## CSe2 in Pbcn, at 6 GPa
rVV10 results
average volume per atom: 21.4 A^3/atom

## tetragonal Al2Ru in P4/mmm
PBEsol results
average volume per atom: 16.6 A^3/atom

## μ-Nb6Co7 in R-3m
PET-OMat-S (machine-learned potential) results
average volume per atom: 13.8 A^3/atom

## orthorhombic Ti2W10Al3Cu in Fmm2, (001) biaxial strain, ε = +4.5%
CHGNet 0.3.0 (machine-learned potential) results
average volume per atom: 16.5 A^3/atom

## Au3In in Pmmn
HISS results
average volume per atom: 18.3 A^3/atom
experimental value: volume 17.98 Å³/atom (diffraction)

## KCoGaF6 in P312
r2SCAN results
average volume per atom: 15.1 A^3/atom

## monoclinic CaMg5Se6 in C2/m
PBEsol results
average volume per atom: 21.1 A^3/atom

## rhombohedral CdAlSbTe in R3m
LDA results
average volume per atom: 30.5 A^3/atom

## monoclinic Pd4InGa5 in Cm
PBEsol results
average volume per atom: 16.7 A^3/atom

## cubic TiSe2 in Pa-3
LDA results
average volume per atom: 20.2 A^3/atom
experimental value: TiSe2 (P-3m1): volume 21.60 Å³/atom (diffraction)

## C6H3Cl2NO2 in P21/m
rVV10 results
average volume per atom: 12.4 A^3/atom
experimental value: volume 13.26 Å³/atom (293 K, diffraction)

## BaNb2O6 in Pbcn
PBEsol results
average volume per atom: 14.4 A^3/atom
experimental value: BaNb2O6 (P21/c): volume 13.86 Å³/atom (diffraction)

## monoclinic La4PdO7 in C2/m, uniaxial [001] strain of +0.5%
HSE06 results
average volume per atom: 15.4 A^3/atom
experimental value: unstrained La4PdO7 (C2/m): volume 15.51 Å³/atom (diffraction)

## triclinic C14H14N4O6 in P-1
PET-OMat-S+D3(BJ) (machine-learned potential) results
average volume per atom: 8.8 A^3/atom
experimental value: volume 9.58 Å³/atom (150 K, diffraction)

## Heusler MnNi2Sb
LDA results
average volume per atom: 13.0 A^3/atom
experimental value: volume 13.50 Å³/atom (diffraction)

## tetragonal Sc3CoCu2 in P4/mmm
PET-OMat-S (machine-learned potential) results
average volume per atom: 16.5 A^3/atom

## rhombohedral Ir2Co5 in R-3m, (0001) biaxial strain, ε = +1.5%
PBEsol results
average volume per atom: 12.0 A^3/atom

## trigonal AgAuNiSn in P3m1, under 2.5 GPa pressure
r²SCAN-L results
average volume per atom: 17.6 A^3/atom

## trigonal HfZr4Se5Te5 in P3m1, uniaxial [1-100] strain of -1.5%
r²SCAN+rVV10 results
average volume per atom: 28.1 A^3/atom

## trigonal Fe2Co in P-3m1, (0001) biaxial strain, ε = +2.4%
MACE-MPA-0 (machine-learned potential) results
average volume per atom: 12.1 A^3/atom

## orthorhombic ScPt2Ge in Cmcm
MACE-MPA-0 (machine-learned potential) results
average volume per atom: 17.0 A^3/atom

## rhombohedral GaAl2B2Sb5 in R3m
r²SCAN+D3(BJ) results
average volume per atom: 24.4 A^3/atom

## cubic CaCu4In in F-43m, under 6 GPa pressure
PBEsol results
average volume per atom: 14.5 A^3/atom

## monoclinic Ir3PtAl4 in P2/m
PBEsol results
average volume per atom: 13.9 A^3/atom

## rhombohedral Sr2PtNiO6 in R-3, (11-20) biaxial strain, ε = -0.5%
r2SCAN results
average volume per atom: 11.7 A^3/atom

## trigonal Ga4Al2PSb5 in P3m1, uniaxial [1-100] strain of +2.25%
SevenNet-0 (machine-learned potential) results
average volume per atom: 28.5 A^3/atom

## cubic W in Pm-3n
MACE-MPA-0 (machine-learned potential) results
average volume per atom: 16.2 A^3/atom
experimental value: volume 16.42 Å³/atom (diffraction)

## trigonal SiSn in P3m1, (0001) biaxial strain, ε = -2.25%
r2SCAN results
average volume per atom: 26.2 A^3/atom

## cubic MnCo in Pm-3m, uniaxial [001] strain of +4.5%
MEAM (force field) results
average volume per atom: 11.4 A^3/atom

## triclinic C20H17ClN2O4 in P1, under 4.5 GPa pressure
rVV10 results
average volume per atom: 8.2 A^3/atom
experimental value: C20H17ClN2O4 (P1) at ambient pressure: volume 10.29 Å³/atom (296 K, diffraction)

## trigonal Ti4W5 in P-3m1
r2SCAN results
average volume per atom: 16.0 A^3/atom

## tetragonal Ba2TaO4 in I4/mmm
TM results
average volume per atom: 16.0 A^3/atom